Computed values

According to v2-sregTM, the S_N defect (next to 6 Hf) in ordered Hf0.75Zr0.25N in P-6m2, hexagonal (1/16 substitution) has a density of states within about 0.4 eV of the Fermi level of 0.264 states/eV per atom.

At the DFT (LDA) level, the LiBa2CuP2(11-20) surface in P-6m2, hexagonal (slab thickness = 8.6 Å) (remark: doubtful: it includes the strain energy of another functional's geometry) shows a surface energy of 0.8 J/m2.

According to HSE06+D3, a nanosheet of Sr2SeBr2 in R-3m, rhombohedral (3-layer-thick film) has a cleavage energy of 0.1 J/m2.

According to DFT (LDA), the Nb_In defect in hexagonal yttrium indate in P63cm, hexagonal (1/6 substitution) (remark: doubtful: it includes the strain energy of another functional's geometry) has a substitution energy of -2.1 eV.

According to SevenNet-l3i5 (machine-learned potential), Cu2Bi2HfO4Se2 in I4/mmm has a volume of 15 Å³/atom.

At the SevenNet-0 (machine-learned potential) level, K2LaBiSe4 in P2/m, monoclinic shows a volume of 32 Å³/atom.

According to DFT-r2SCAN, Ta2Ru5Co in P4/mmm has a density of states within about 0.4 eV of the Fermi level of 1.066 states/eV per atom.

At the rMGGAC level, SrHg2InBi in C2/m, monoclinic shows a density of states within about 0.4 eV of the Fermi level of 0.255 states/eV per atom.

According to DFT-r2SCAN, the Ba2Sr3Pd(100) surface in Immm, orthorhombic (slab thickness = 8.8 Å) has a surface energy of 0.5 J/m2.

According to DFT-PBEsol, FePt2Ga in I4/mmm, tetragonal has a density of states within about 0.4 eV of the Fermi level of 0.796 states/eV per atom, a spin polarisation near the Fermi level of -67.81 % and a largest spin moment on one atom of 2.960 μB.

According to DFT-PBEsol, MgHf2S4 in C2/m, monoclinic (remark: without LO-TO splitting) has a highest zone-center phonon frequency of 350 cm-1.

At the DFT-r2SCAN level, the BaUTe4(100) surface in C2/m, monoclinic (slab thickness = 12.3 Å) shows a surface energy of 0.4 J/m2.

At the DFT-r2SCAN level, the (100) surface of YTi2Co2 in I4/mmm (16.4 Å film) shows a surface energy of 2.0 J/m2.

According to DFT-HSE06, SrGeSe3 in C2/m (remark: doubtful: it includes the strain energy of another functional's geometry) has a formation energy of -1.0 eV/atom.

According to DFT-r2SCAN, the GdRuO4(001) surface in P21/c, monoclinic (slab thickness = 3.6 Å) (remark: not the ground state) has an ionization energy of 4.7 eV.

At the DFT-PBEsol level, the Ca8PN4(001) surface in F-43m, cubic (slab thickness = 10.5 Å) shows a surface energy of 0.5 J/m2.

At the DFT-HSE06 level, Mg2Zn3Al2 in C2/m (remark: doubtful: it includes the strain energy of another functional's geometry) shows a formation energy of 0.0 eV/atom.

At the DFT-r2SCAN level, the neutral In_Ca defect in Ca3Pd2In3Ge in P31m, trigonal (supercell size: 27 atoms) shows a mean outward shift of the defect site's first shell of neighbours of -0.073 Å and a largest shift of a host atom of 0.208 Å.

In experiments on SrCuSeF (P4/nmm), the band gap is 2.8 eV (film, UV-vis-NIR optical transmission). At the DFT-HSE06 level, SrCuSeF in P4/nmm shows a calculated band gap of 2.4 eV.

At the mBEEF level, a nanosheet of ScIBr in P21/m, monoclinic (1 monolayer) shows a work function of 3.4 eV.

According to DFT-PBEsol, the Br_O defect (4-fold site) in A-lanthanum(III) oxide (1/27 substitution) (remark: doubtful) has a net spin moment of the cell of 0.500 μB and a largest spin moment on one atom of 0.013 μB.

At the DFT-PBEsol level, TaNbSn in I4mm shows an elastic constant C13 of 114.1 GPa, an elastic constant C33 of 301.5 GPa, an elastic constant C44 of 95.86 GPa, a Poisson's ratio (Hill average) of 0.281, a longitudinal speed of sound in a polycrystal of 4.992 km/s and a transverse speed of sound in a polycrystal of 2.756 km/s.

At the vdW-DF2 level, CdZn3SeS2Te in Imm2, orthorhombic shows a calculated band gap of 0.3 eV.

At the optB86b-vdW level, Nb2V2C3 in R3m, rhombohedral shows a density of states within about 0.4 eV of the Fermi level of 0.607 states/eV per atom.

According to DFT-r2SCAN, the MoSi2O6(001) surface in C2/c, monoclinic (slab thickness = 7.3 Å) has an electron affinity of 5.9 eV.

According to DFT-PBEsol, KPbF2Br in Cmcm, orthorhombic (remark: doubtful) has a mean electron effective mass of 0.90 m_e.

At the DFT (LDA) level, the (001) surface of MgScZn3 in Cmcm (8.7 Å film) (remark: doubtful: it includes the strain energy of another functional's geometry) shows a surface energy of 1.5 J/m2.

According to MACE-MPA-0 (machine-learned potential), Ca6AgGa5 in Cmmm, orthorhombic has a shear modulus (Hill average) of 25.88 GPa, a Young's modulus (Hill average) of 62.03 GPa, a Poisson's ratio (Hill average) of 0.198, a longitudinal speed of sound in a polycrystal of 4.217 km/s, a transverse speed of sound in a polycrystal of 2.587 km/s and an elastic Debye temperature of 291.0 K.

According to r2SCAN+D3(BJ)-ATM, Zr2Sn3S7Se3 in P1, triclinic has a calculated widest gap near the Fermi level of 1.106 eV and a calculated gap between filled and empty levels of 1.106 eV.

According to r2SCAN+rVV10, P substituting for Se (next to 1 Nb and 2 Ti) in a sheet of Nb2TiSe6 (1 in 18) (remark: doubtful) has a substitution energy of 1.2 eV.

According to r2SCAN+rVV10, the Cd_Al defect in paraelectric barium monoaluminate (1/12 substitution) has a net spin moment of the cell of 1 μB and a largest spin moment on one atom of 0.175 μB.

In the lab, undoped Sn2TiO4 (P42/mbc) shows a band gap of 1.5 eV (powder, surface photovoltage spectroscopy). At the DFT-HSE06 level, the Li_Sn defect in Sn2TiO4 in P42/mbc, tetragonal (1/8 substitution) shows a calculated widest gap near the Fermi level of 1.470 eV and a calculated gap between filled and empty levels of 0.000 eV.